KTlCl2 (P-3m1, No. 164)
functional: DFT-PBEsol
density: 4.189 g cm⁻³
nearest-neighbor distance averaged over all atoms: 3.136 Å
unit cell dimension a: 4.335 Å
c-axis lattice parameter: 7.656 Å
mean bond length between the Cl site and its 6 nearest neighbours: 3.151 Å

Ag2PbSnS4 (C2/m, No. 12), +0.8% axial strain in the [100] direction
functional: PBE+D3
density of states within about 0.2 eV of the Fermi energy: 0.217 states/eV per atom

red copper oxide (Pn-3m, No. 224)
functional: DFT-PBEsol
lowest zone-center optical phonon frequency (negative if imaginary): 66.21 cm^-1

MgGe2SnTe5 (P3m1, No. 156), uniaxially strained by -1.5% along [0001], zero transverse strain
functional: rev-vdW-DF2
density of states within about 0.2 eV of the Fermi energy: 0.581 states/eV per atom
energy difference ΔE with respect to the unstrained lattice: 1.176 meV atom⁻¹
uniaxial stress σ (positive in tension): -0.948 GPa

ScGaO3 (R32, No. 155), in the unit cell of ScInO3
functional: DFT-PBEsol
nearest-neighbor distance averaged over all atoms: 2.091 Å
mean bond length between the Ga site and its 6 nearest neighbours: 2.121 Å

ScZnInO4 (R3m, No. 160)
functional: MACE-MPA-0+D3(BJ) (machine-learned potential)
elastic constant C44: 47.02 GPa

MgZn5O6 (Cm, No. 8)
functional: MACE-MPA-0+D3(BJ) (machine-learned potential)
remark: without LO-TO splitting
highest phonon wavenumber at q = 0 (without LO–TO splitting): 561 cm^-1

PtPd2 (I4/mmm, No. 139), in the unit cell of PtNi2
functional: DFT-PBEsol
density of states within about 0.2 eV of the Fermi energy: 1.443 states/eV per atom
mean magnitude of the group velocity on the Fermi surface: 4.038 10⁵ m/s

MnFeCr4S8 (F-43m, No. 216)
functional: DFT-PBEsol
remark: not the ground state
formation energy from the elements: -0.6 eV/atom

Ga4AsSb3 (P-43m, No. 215)
functional: DFT-PBEsol
computed electronic band gap: 0.0 eV
expt.: GaAs0.25Sb0.75 (alloy, F-43m): band gap = 0.68 eV (polycrystal, 300 K, optical)

CsKO (F-43m), +1.6% biaxial strain in the (111) plane
functional: DFT (LDA)
energy difference ΔE with respect to the unstrained lattice: 0.066 meV atom⁻¹
mean in-plane stress σ_∥ (positive = tensile): 0.089 GPa

niobium(III) nitride (I41md, No. 109)
functional: PET-OMAD-S (machine-learned potential)
V/N: 11 Å3/atom
expt.: NbN (Fm-3m): volume = 10.50 Å³/atom (diffraction)

LiCuS2 (Pnnm, No. 58)
functional: optB86b-vdW
remark: doubtful: it includes the strain energy of another functional's geometry
formation energy from the elements: -0.7 eV/atom

defect chalcopyrite HgGa2S4 (I-4), -1% uniaxial strain along [001]
functional: DFT-PBE
remark: doubtful
harmonic average of the effective mass of holes over crystal directions: 0.447 m_0

WMo3S8 (Imm2, No. 44)
functional: DFT (LDA)
remark: doubtful: it includes the strain energy of another functional's geometry
formation energy from the elements: -1.2 eV/atom

double perovskite barium iron molybdenum oxide
functional: DFT-PBE
density of states within about 0.2 eV of the Fermi energy: 0.204 states/eV per atom
spin polarization near the Fermi level: -100 %
largest single-site spin moment (m_max): 3.676 μ_B
expt.: ordered moment = 4.1 μB (for Fe, 10 K, neutron powder diffraction)